Computed values

Co8Fe4GaSi3 [#221]; r2SCAN meta-GGA; mean atomic volume: 11.1 Å3/atom
AgHoO2 [#166]; r2SCAN meta-GGA (remark: not the ground state); mean atomic volume: 14.2 Å3/atom
Hf3V4N7 [#12]; HISS; mean atomic volume: 10.1 Å3/atom
CaCoIn [#62]; HSE06 hybrid DFT; mean atomic volume: 20.6 Å3/atom
Hf3TiO8 [R-3m]; r2SCAN meta-GGA; mean atomic volume: 10.3 Å3/atom
BaCuSO [#47]; r2SCAN+D3(BJ)-ATM; mean atomic volume: 19.9 Å3/atom
Pb4N2HCl [R-3m]; PET-OMAD-S (machine-learned potential); mean atomic volume: 19.3 Å3/atom
La2YIn3S6 [#12], (010) biaxial strain, ε = +0.75%; HSE06 hybrid DFT; mean atomic volume: 28.2 Å3/atom
Zr2Ti2CrN5 [#8], ↑↑↓ spin order; DFT (PBEsol); mean atomic volume: 10.1 Å3/atom
Rh2Pd3 [#166], pressurized to 4 GPa; r2SCAN meta-GGA; mean atomic volume: 14.2 Å3/atom
GaY3N4 [#44]; DFT (PBEsol); mean atomic volume: 15.6 Å3/atom
Zr4AsSe5 [C2/m], -2.4% biaxial strain in the (001) plane; DFT (PBEsol); mean atomic volume: 22.1 Å3/atom
ZnTe [#181], (10-10) biaxial strain, ε = -3%; HSE06 hybrid DFT; mean atomic volume: 25.1 Å3/atom; vs measured: unstrained ZnTe (F-43m): volume 28.22 Å³/atom (diffraction)
TaNb2WS8 [#44]; GFN1-xTB (tight binding) (remark: doubtful: it relaxed to a cell whose proportions differ from the given one's by over 8%); mean atomic volume: 15.9 Å3/atom
CuV2Si2 [P4/mbm]; r2SCAN+rVV10; mean atomic volume: 12.7 Å3/atom
4H hexagonal Ag, uniaxial strain ε = -1% along [0001]; mBEEF; mean atomic volume: 17.4 Å3/atom; vs measured: unstrained Ag (P63/mmc): volume 18.04 Å³/atom (diffraction)
Mg2CdI6 [C2/m], at 8 GPa; HSE06+D3; mean atomic volume: 27.9 Å3/atom
CaNi3O4 [Pm-3n]; rigid-ion Morse (force field); mean atomic volume: 11.6 Å3/atom
ordered Cu3Sn0.5Ge0.5 [#123]; HSE06 hybrid DFT; mean atomic volume: 13.6 Å3/atom
Mn5C2 [#15]; r2SCAN meta-GGA; mean atomic volume: 8.8 Å3/atom; vs measured: volume 9.66 Å³/atom (298 K, diffraction)
InGa3Al4Sb8 [R3m]; MACE-MPA-0+D3(BJ) (machine-learned potential); mean atomic volume: 29.5 Å3/atom
RuCo2NiAl2 [#156]; DFT (PBEsol); mean atomic volume: 11.7 Å3/atom
MnAu2Ag6 [#2], uniaxial strain ε = -1% along [100]; SevenNet-l3i5 (machine-learned potential); mean atomic volume: 17.8 Å3/atom
AgLi2LaBi2 [#164]; r2SCAN meta-GGA; mean atomic volume: 24.5 Å3/atom
HfBi [#194]; PET-OMAD-S (machine-learned potential); mean atomic volume: 25.7 Å3/atom
Ti2CuAl [#11], uniaxial strain ε = -2.4% along [100]; DFT (PBEsol); mean atomic volume: 14.8 Å3/atom
CsBrF6 [R-3m]; SevenNet-l3i5 (machine-learned potential); mean atomic volume: 20.1 Å3/atom; vs measured: CsBrF6 (R-3): volume 17.48 Å³/atom (diffraction)
BaIrPtO6 [#149], (0001) biaxial strain, ε = +0.5%; DFT-LDA (remark: doubtful); mean atomic volume: 14.5 Å3/atom
Pt6CdAl [P4/mmm]; r2SCAN meta-GGA; mean atomic volume: 15.4 Å3/atom
CaZnO2 [#59]; r2SCAN meta-GGA; mean atomic volume: 11.7 Å3/atom
CoRu2Ni3GeSi5 [#99]; MACE-MPA-0 (machine-learned potential); mean atomic volume: 12.4 Å3/atom
MoPt2Se4STe [#8]; DFT (PBEsol); mean atomic volume: 20.4 Å3/atom